First-principles data

formula  space group  theory  result  experiment
C14H10BrNO2  P-1  r2SCAN+rVV10  hole effective mass at 2° from the b axis 2.9 mₑ; effective hole mass along a direction tilted 3° from the normal to the b–c plane 5.0 mₑ; m* of holes at 11° from the normal to (001) 10 mₑ  -
Fe2Ni3  C2/m, #12  DFT (r2SCAN)  V_zz(Fe) -1.23 ×10²¹ V/m²; electric field gradient asymmetry η at the iron nucleus 0.09  -
Ag3SnF8  C222, #21  DFT (r2SCAN)  net magnetic moment μ 0.08 μB/atom  -
Cu2SnS2  Pm, #6  r2SCAN shifted to the HSE06 gap  computed absorption onset energy minus bandgap 0.31 eV; direct absorption onset at α = 10 μm⁻¹ 2.22 eV; direct absorption coefficient at 589 nm 7.6 per μm; limiting efficiency of a 0.5-micrometre-thick solar cell based on the direct absorption spectrum 23.9 %  -
Pd5AuAl6  Cmmm  DFT (r2SCAN)  CIE L* 67; CIELAB red-green coordinate a* 20; b* value -6; metric chroma C*_ab 21  -
MgNi2P  Cmcm, #63  DFT (r2SCAN)  ħω_p (intraband, unscreened) 4.51 eV; minimum unscreened ħω_p over polarizations 4.17 eV; lowest bulk plasmon energy 18.90 eV; solar absorptance α_s (opaque) 45 %; fraction of daylight transmitted by a 10-nm-thick film 30 %; hyperbolic bandwidth 0.00 eV  -
MgPt3  Cmmm, #65  DFT (r2SCAN)  E_form -0.57 eV atom⁻¹  MgPt3 (Pm-3m): formation enthalpy -178 kJ/mol (powder, 298 K, solution calorimetry in tin)
Cr3GaN  P21/m  DFT (r2SCAN)  average Bader charge of Cr 0.79 e; average Bader charge of Ga -0.72 e; average Bader charge of N -1.64 e  -
Y4MgCu5  P4/mmm, #123  DFT (r2SCAN)  DOS at the Fermi level 0.56 per eV per atom  -
Na3NiPd3O8  C2/m, #12  r2SCAN+U  nearest-neighbour Pd–O distance 2.02 angstrom; nearest-neighbour Ni–O distance 2.05 angstrom; nearest-neighbour Na–O distance 2.26 angstrom  -
Ca4O(PO4)2  P21  DFT (r2SCAN)  bulk modulus B_0 85 GPa  -
Tl3Sc3USe8  R-3m, #166  r2SCAN+rVV10  nearest-neighbour Sc–Se distance 2.72 angstrom; nearest-neighbour U–Se distance 2.83 angstrom; nearest-neighbour Tl–Se distance 3.27 angstrom  -